Computed values

According to evGW@r²SCAN, NiAs-type MgS has a calculated minimum direct band gap of 5.880 eV. At the PBEsol level, Sn4K4As2SbP [Cm] (in the K4Pb4As2SbP lattice) shows a calculated minimum direct band gap of 0.538 eV. At the HSE06 level, HgK2SiTe4 [I-42m] (-0.75% uniaxial strain parallel to [001]) shows a calculated minimum direct band gap of 1.689 eV, a reciprocal of the direction-averaged inverse hole effective mass of 0.734 m_0, an E_strain of 0.326 meV per atom and a tension-positive uniaxial stress of -0.384 GPa. According to evGW0@r²SCAN, AlInIr2Ti2Mg2 [P-4m2] (+1% (001) biaxial strain) has a calculated minimum direct band gap of 1.444 eV and an optical transition energy (median) of 3.055 eV. At the PBEsol level, Bi2ZnSrBa [Cmc2_1] (remark: doubtful: the gap is so narrow that the bands may be crossed or inverted) shows a calculated minimum direct band gap of 0.124 eV. According to r2SCAN, Pb4SnSe5 [R-3m] (+2.4% [1-100] uniaxial strain, lateral dimensions fixed) has a calculated minimum direct band gap of 0.492 eV. At the HSE06 level, Sn2PbBa2O7 [I4/mmm] (at p = 10 GPa) shows a calculated minimum direct band gap of 4.883 eV. According to HSE06, Ti2N2S [Cmc2_1] has a calculated minimum direct band gap of 2.254 eV. According to PBEsol, Sr2Ca2Bi2Se [I4/mmm] (at 2 GPa) has a calculated minimum direct band gap of 0.592 eV. At the r2SCAN level, Sr12Si3GeO4 [Pm] shows a calculated minimum direct band gap of 0.604 eV. At the HSE06 level, PbS2 [Pnma] shows a calculated minimum direct band gap of 1.119 eV. According to HSE06, Mo2TiHfO10 [P-1] (in the HfZrMo2O10 lattice) has a calculated minimum direct band gap of 3.703 eV. At the DD-RSH-CAM level, MnRbSb [P4/nmm] shows a calculated minimum direct band gap of 1.682 eV and a largest atomic spin magnetic moment of 4.559 μB. Experimentally, it has an ordered moment of 4.22 μB (for Mn, at 9.9 K, by neutron diffraction). At the HSE06+D3(BJ) level, GeF4 [Fdd2] shows a calculated minimum direct band gap of 7.924 eV. According to LDA, RbTe [Pbam] has a calculated minimum direct band gap of 0.890 eV. At the GLLB-SC level, corundum-type In2S3 (-1% uniaxial strain parallel to [11-20]) shows a calculated minimum direct band gap of 1.800 eV. Experiment gives unstrained In2S3 (β, I41/amd) a smallest direct gap of 2.03 eV (300 K, optical). At the HSE06 level, Na2O [Fd-3m] shows a calculated minimum direct band gap of 2.368 eV. At the revPBE0 level, Ga3In5As8 [Pmm2] (Pmm2-ordered, unlike-pair fraction 54%) shows a calculated minimum direct band gap of 1.148 eV. According to HSE06, Sc6SeTe8 [P3m1] (ε_biax = +2% in the (0001) plane, all other strains zero) has a calculated minimum direct band gap of 1.905 eV. At the PBEsol0 level, C18H16N2O4 [P-1] (ε_biax = -3% in the (100) plane, all other strains zero) shows a calculated minimum direct band gap of 4.250 eV. According to evGW0@r²SCAN, ZrSeTe [I2_12_12_1] (+1% uniaxial strain parallel to [010]) has a calculated minimum direct band gap of 2.748 eV and an optical transition energy (median) of 5.144 eV. At the rSCAN level, CdHgBeS3 [Imm2] shows a calculated minimum direct band gap of 1.323 eV. According to PBEsol+U, NaZrPO5 [C2/c] has a calculated minimum direct band gap of 4.074 eV. According to PBE0, C18H8N4O2 [C2/m] has a calculated minimum direct band gap of 3.553 eV. According to LDA, SPF3 [Pnma] has a calculated minimum direct band gap of 2.768 eV. At the HSE06 level, BiHgSrNa [F-43m] (-3% (001) biaxial strain) shows a calculated minimum direct band gap of 0.555 eV, an E_strain of 11.62 meV per atom and a mean in-plane normal stress in the tension-positive convention of -1.972 GPa. At the mBJ level, zinc blende MgSe (+1.5% (001) biaxial strain) shows a calculated minimum direct band gap of 3.917 eV. In the lab, unstrained MgSe (zinc blende, F-43m) shows a band gap of 4.05 eV (300 K). According to HSE12, α-nitrogen (N) (at p = 1 GPa) (remark: doubtful: the result may owe much to the strain of another method's geometry) has a calculated minimum direct band gap of 10.01 eV. When N2 (Pa-3) is measured, the optical gap is 8.5 eV (film, 6 K, VUV absorption). At the SCAN+rVV10 level, TiMgSi2O7 [C2] shows a calculated minimum direct band gap of 3.761 eV. At the CAM-B3LYP level, CdLiI3 [C2/m] shows a calculated minimum direct band gap of 6.745 eV. According to WC, RbBr3 [R-3m] (in the KBr3 lattice) has a calculated minimum direct band gap of 2.374 eV. At the DD-RSH-CAM level, BeO [P42/mnm] (+3% biaxial strain in the (100) plane, other dimensions held) shows a calculated minimum direct band gap of 10.78 eV and an optical transition energy (median) of 18.09 eV. When unstrained BeO (wurtzite, P63mc) is measured, the band gap is 10.6 eV.